First-principles data

CoGa5LaNi (Imm2) by SevenNet-l3i5 (machine-learned potential) => modulus of rigidity (Hill average) 25.41 GPa, Hill-averaged Young's modulus 69.81 GPa, highest Γ-point phonon frequency of the simulation cell 289.6 cm⁻¹, enthalpy of mixing ΔH_mix from the Immm end members LaCo2Ga5 and LaNi2Ga5 -3.886 meV/atom, Hill-averaged Poisson ratio 0.373, v_L (polycrystal) 4.138 km s⁻¹
AgCl4In (I-4), at p = 3 GPa by DFT-PBEsol => cell volume per atom 24.2 Å³/atom
Mo3Rh (Immm) by r2SCAN+SOC => density of states within about 0.2 eV of the Fermi energy 0.953 states/eV per atom, average electron speed at the Fermi level 3.657 10⁵ m/s
CdGa2S4 (P-42m) by HSE03 (remark: without LO-TO splitting) => maximum zone-center phonon frequency (no LO-TO splitting) 352 cm⁻¹; vs experiment: CdGa2S4 (I-4): highest zone-centre phonon 367 cm⁻¹ (infrared reflectivity)
CsHgNaTe2 (I-4m2) by PET-OMat-S (machine-learned potential) => single-crystal elastic constant C44 6.29 GPa, Hill-averaged Poisson ratio 0.271, v_L (polycrystal) 2.159 km s⁻¹, speed of sound (shear waves, polycrystal) 1.211 km s⁻¹, θ_D from the mean sound velocity 119.5 K
B2Ir2LaN (I4/mmm) by hybrid DFT (HSE06) => density of states within about 0.2 eV of the Fermi energy 0.099 states/eV per atom, modulus of rigidity (Hill average) 105.9 GPa, Hill-averaged Young's modulus 278.2 GPa, single-crystal elastic constant C11 362.1 GPa, single-crystal elastic constant C12 199.1 GPa, single-crystal elastic constant C13 184.0 GPa
ZnCdSe2 (P3m1), 4 + 4 superlattice by DFT-PBEsol => cell volume per atom 25.2 Å³/atom
PbSe2 (Pa-3), +1.2% biaxial strain parallel to (111) by DFT-PBEsol => strain energy 0.663 meV/atom, mean in-plane stress σ_∥ (positive = tensile) 0.294 GPa